Computed values

At the LDA level, NiZrGe4 (space group P4/mmm) shows a DOS within ~0.2 eV of E_F of 0.445 states/eV per atom.

At the PBEsol level, SnCo4U (space group F-43m) (+1.5% axial strain in the [111] direction) shows a DOS within ~0.2 eV of E_F of 1.263 states/eV per atom, an energy relative to the unstrained structure of 1.861 meV/atom and a tension-positive uniaxial stress of 2.907 GPa.

According to LDA, AlCuTi4 (space group P4/mmm) (biaxially strained by +1.5% in the (110) plane) has a DOS within ~0.2 eV of E_F of 0.959 states/eV per atom.

According to rev-vdW-DF2, AuIn2 (space group Fm-3m) (remark: doubtful: the k-mesh, or the interpolation on it, may be too coarse) has a DOS within ~0.2 eV of E_F of 0.344 states/eV per atom and a mean Fermi velocity ⟨v_F⟩ of 11.54 10⁵ m/s.

At the HSE06 level, SnIn2Pd4Ca (space group R-3m) shows a DOS within ~0.2 eV of E_F of 0.270 states/eV per atom.

According to PBEsol, Co5Ti3 (space group Cmmm) (+1% axial strain in the [001] direction) has a DOS within ~0.2 eV of E_F of 0.660 states/eV per atom, a spin polarisation in the vicinity of the Fermi level of -17.42 %, a maximum site-projected spin moment of 0.457 Bohr magnetons, an energy relative to the unstrained structure of 0.563 meV/atom and a tension-positive uniaxial stress of 2.019 GPa.

According to WC, Ag4Mg2Ca (space group I4/mmm) (in the BaMg2Ag4 lattice) (remark: doubtful) has a DOS within ~0.2 eV of E_F of 0.352 states/eV per atom.

At the HLE17 level, U3Si2C2 (space group I4/mmm) shows a DOS within ~0.2 eV of E_F of 1.349 states/eV per atom, a spin polarisation in the vicinity of the Fermi level of 79.71 % and a maximum site-projected spin moment of 2.794 Bohr magnetons.

At the WC level, CoOsZrHf (space group F-43m) shows a DOS within ~0.2 eV of E_F of 0.468 states/eV per atom, a mean Fermi velocity ⟨v_F⟩ of 4.151 10⁵ m/s, a spin polarisation in the vicinity of the Fermi level of 48.96 % and a maximum site-projected spin moment of 1.097 Bohr magnetons.

According to r²SCAN-L, AlTl2Mn5 (space group I4/mmm) (remark: not the ground state) has a DOS within ~0.2 eV of E_F of 0.660 states/eV per atom, a spin polarisation in the vicinity of the Fermi level of -6.65 % and a maximum site-projected spin moment of 2.763 Bohr magnetons.

At the r²SCAN-L level, hexagonal FeGe (space group P6/mmm) shows a DOS within ~0.2 eV of E_F of 0.806 states/eV per atom, a spin polarisation in the vicinity of the Fermi level of -3.54 % and a maximum site-projected spin moment of 1.870 Bohr magnetons. In experiments on it, the ordered moment is 1.6 μB (single crystal, for Fe, 4.2 K, single-crystal neutron diffraction).

According to PBEsol, Ti4O5 (space group I4/m) has a DOS within ~0.2 eV of E_F of 0.435 states/eV per atom.

At the AM05 level, ZnIr2Sc2 (space group Immm) shows a DOS within ~0.2 eV of E_F of 0.530 states/eV per atom.

At the MS2 level, Ta3HfN4 (space group C2/m) shows a DOS within ~0.2 eV of E_F of 0.291 states/eV per atom.

According to optB88-vdW, Sn2PtSrGe (space group I4mm) (in the SrNiSn2Ge lattice) has a DOS within ~0.2 eV of E_F of 0.265 states/eV per atom.

At the v2-sregTM level, Ti2CoAl3 (space group R-3m) shows a DOS within ~0.2 eV of E_F of 0.960 states/eV per atom.